First-principles data

[r2SCAN+rVV10] PtSbSe [P213]: formation energy = -0.5 eV/atom
[rev-vdW-DF2] Bi3InS6 [P21/m]: formation energy = -0.4 eV/atom
[r2SCAN+U] Mn3Cr2Si3O12 [Ia-3d]: formation energy = -2.6 eV/atom
[r2SCAN] KAuCd3 [Cmcm]: formation energy = -0.2 eV/atom
[r2SCAN+rVV10] LiLa16Cu15Sb32 [I-42m]: formation energy = -0.9 eV/atom
[r2SCAN] TaPd3Pt4 [I4/mmm]: formation energy = -0.4 eV/atom
[r2SCAN] ReRu6Ga5 [Cmmm]: formation energy = -0.3 eV/atom
[r2SCAN] La2Au3Zn [Fmmm]: formation energy = -0.8 eV/atom
[r2SCAN] Zn3Te2Se [Cc]: formation energy = -0.7 eV/atom
[r2SCAN] Pd2Te [Pnma]: formation energy = -0.3 eV/atom
[r2SCAN+U] Sc2Ti2O7 [Fd-3m]: formation energy = -3.5 eV/atom
[r2SCAN] RhSi31B16P16 [C2]: formation energy = -0.2 eV/atom
[r2SCAN] Al2WO6 [P-31m]: formation energy = -2.8 eV/atom
[r2SCAN+rVV10] Ag2Al2Te3S [C2]: formation energy = -0.5 eV/atom
[r2SCAN+rVV10] TlSmS2 [R-3m]: formation energy = -1.7 eV/atom
[r2SCAN+rVV10] LiTl2NbS4 [Fddd]: formation energy = -0.9 eV/atom
[r2SCAN] Zr2RhCu [P21/m]: formation energy = -0.5 eV/atom
[HSEsol] Al2SnO4 [Ama2]: formation energy = -2.6 eV/atom
[r2SCAN+rVV10] La2ScSi2 [P4/mbm]: formation energy = -0.8 eV/atom
[r2SCAN] MgAg2Au [I4/mmm]: formation energy = -0.3 eV/atom
[r2SCAN] Y6Pd2Zn [Immm]: formation energy = -0.5 eV/atom
[r2SCAN+rVV10] TiS2 [R-3m]: formation energy = -1.5 eV/atom; vs lab value: TiS2 (P-3m1): formation enthalpy -407 kJ/mol, or -1.406 eV/atom (powder, thermochemical tables of Kubaschewski et al.)
[HSE06] Y2MgSe4 [Fd-3m]: formation energy = -1.9 eV/atom
[r2SCAN] CrAu5 [Cmmm]: formation energy = -0.1 eV/atom
[r2SCAN] ThFe2Si2 [I4/mmm]: formation energy = -0.5 eV/atom
[r2SCAN+U+rVV10] Ti8O13 [R-3]: formation energy = -3.2 eV/atom
[r2SCAN] Li2HfN2 [P-3m1]: formation energy = -1.4 eV/atom
[r2SCAN] YAgTe2 [P-421m]: formation energy = -1.1 eV/atom
[r2SCAN] BaZrTeO6 [P-31c]: formation energy = -2.6 eV/atom
[r2SCAN] Hf3Sb [I-4], no spin: formation energy = -0.4 eV/atom
[r2SCAN] Ti3NiAl2C [R3m], no spin: formation energy = -0.7 eV/atom
[r2SCANh] La8InAl7O24 [Pm-3m]: formation energy = -3.5 eV/atom